Computed values

Within GGA-PBE, simple cubic Sn is found to have an elastic constant C44 of 3.58 GPa.
Within LDA, Li₂MgPb (Fm-3m) is found to have an elastic constant C44 of 45.50 GPa and a Poisson's ratio (Hill average) of 0.241.
ordered TiS₀.₅SeTe₀.₅ (P3m1) was studied in rVV10, where its elastic constant C44 equals 5.17 GPa.
Cs2LiAlI6 (P4/mmm) was studied in PET-OMAD-S (machine-learned potential), where its elastic constant C44 equals 0.38 GPa.
Fe₂Co₄InSi (R-3m) was studied in MACE-MPA-0 (machine-learned potential), where its elastic constant C44 equals 73.87 GPa, its Poisson's ratio (Hill average) equals 0.316, its longitudinal speed of sound in a polycrystal equals 5.977 km/s, its transverse speed of sound in a polycrystal equals 3.100 km/s and its elastic Debye temperature equals 448.9 K.
ZnHfO₃ (R3c) was studied in MACE-MPA-0+D3(BJ) (machine-learned potential), where its elastic constant C44 equals 78.13 GPa, its Poisson's ratio (Hill average) equals 0.242, its longitudinal speed of sound in a polycrystal equals 5.285 km/s, its transverse speed of sound in a polycrystal equals 3.083 km/s and its elastic Debye temperature equals 448.3 K.
Within GGA-PBE, Pt (Fm-3m) is found to have an elastic constant C44 of 74.08 GPa, a Poisson's ratio (Hill average) of 0.387, a longitudinal speed of sound in a polycrystal of 4.060 km/s, a transverse speed of sound in a polycrystal of 1.743 km/s and an elastic Debye temperature of 234.4 K. Experiment gives Pt (Fm-3m) a C44 of 76.5 GPa (single crystal, 300 K), a Poisson's ratio of 0.39 (298 K, annealed), a longitudinal speed of sound of 3.96 km/s (298 K), a transverse speed of sound of 1.67 km/s (298 K) and a Debye temperature of 226 K (from elastic constants, derived from measured sound speeds).
Within SevenNet-0 (machine-learned potential), SnO₂ (P3₂21) is found to have an elastic constant C44 of 8.73 GPa, a Poisson's ratio (Hill average) of 0.320, a longitudinal speed of sound in a polycrystal of 2.517 km/s, a transverse speed of sound in a polycrystal of 1.294 km/s and an elastic Debye temperature of 165.6 K. When SnO2 (P42/mnm) is measured, the Poisson's ratio is 0.29 (single crystal, Voigt-Reuss-Hill average of ultrasonic elastic constants), the transverse speed of sound is 3.809 km/s (single crystal, Voigt-Reuss-Hill average of ultrasonic elastic constants) and the Debye temperature is 570 K. When SnO2 (cassiterite, P42/mnm) is measured, the longitudinal speed of sound is 6.95 km/s.